## L12 ZrAl3 in Pm-3m
PET-OMat-S (machine-learned potential) results
arithmetic mean of the Voigt and Reuss shear moduli: 63.40 GPa
E_Hill: 158.4 GPa
elastic stiffness coefficient c11: 172.9 GPa
elastic stiffness coefficient c12: 71.42 GPa
elastic stiffness coefficient c44: 73.56 GPa
Poisson's ratio (Voigt–Reuss–Hill average): 0.249
expt.: ZrAl3 (I4/mmm): Poisson's ratio = 0.19 (single crystal); ZrAl3 (phase not stated): Young's modulus = 196 GPa (phase of the measured sample not explicitly stated)